Computed values

## SrRu2GeAs in I4mm, +3% biaxial strain in the (001) plane
HSE06 results
volume: 19.7 Å³ per atom

## MgAl5 in P-6m2
MACE-MPA-0 (machine-learned potential) results
volume: 17.4 Å³ per atom

## HfO2 in C2/m
BLYP results
direction-averaged optical dielectric constant: 3.882
directionally averaged long-wavelength refractive index: 1.970
observed: HfO2 (phase not stated): electronic permittivity = 4 (refractive index squared), refractive index = 1.95 (infrared)

## Na2TaBiO6 in R3, rhombohedral, +1.6% biaxial (0001) strain at constant perpendicular cell length
HSE06 results
calculated E_g (direct): 2.759 eV

## NiAu2Zn in P4/mmm, tetragonal
PBEsol results
density of states within about 0.2 eV of the Fermi energy: 0.281 states/eV per atom
mean Fermi speed: 5.082 10⁵ m/s
polycrystalline shear modulus in the Voigt-Reuss-Hill approximation: 52.69 GPa
Hill Young's modulus E_H: 143.4 GPa
elastic modulus C11: 232.4 GPa
elastic modulus C12: 135.7 GPa

## Y2Si2O7 in Fd-3m
LDA results
volume: 9.9 Å³ per atom
observed: Y2Si2O7 (C2/m): volume = 12.91 Å³/atom (100 K, diffraction)

## BaCaSiBi in Pmmm, orthorhombic
PBEsol results
calculated bandgap: 0.00 eV

## CaMg5P4 in P-3m1, trigonal, +0.8% biaxial strain parallel to (0001)
SevenNet-l3i5+D3(BJ) (machine-learned potential) results
remark: without LO-TO splitting
highest Γ-point phonon frequency: 309 cm^-1